1. monoclinic SnO2 (Cc): SevenNet-l3i5 (machine-learned potential) average volume per atom 24.0 Å³/atom [measured: SnO2 (P42/mnm): volume = 11.97 Å³/atom (diffraction)]
2. tetragonal TiIrRh2 (P4/mmm): PET-MAD-S 1.6 (machine-learned potential) average volume per atom 14.1 Å³/atom
3. orthorhombic HfIr2Ga (Fmmm): r²SCAN average volume per atom 15.6 Å³/atom
4. Sc2InYN4 (P4mm): PET-OMAD-S+D3(BJ) (machine-learned potential) average volume per atom 12.1 Å³/atom
5. orthorhombic Sr2Ru2NiIrAs4 (C222), biaxial ε_∥ = -3.6%, (010) plane: r2SCAN+SOC average volume per atom 19.2 Å³/atom
6. tetragonal ZnNi2Ga (P4/mmm): WC average volume per atom 11.8 Å³/atom
7. trigonal YAgS2 (P3m1): PET-OMAD-S (machine-learned potential) average volume per atom 22.3 Å³/atom
8. orthorhombic Ta2Ni (Fmmm): r²SCAN average volume per atom 15.4 Å³/atom [measured: Ta2Ni (I4/mcm): volume = 15.69 Å³/atom (diffraction)]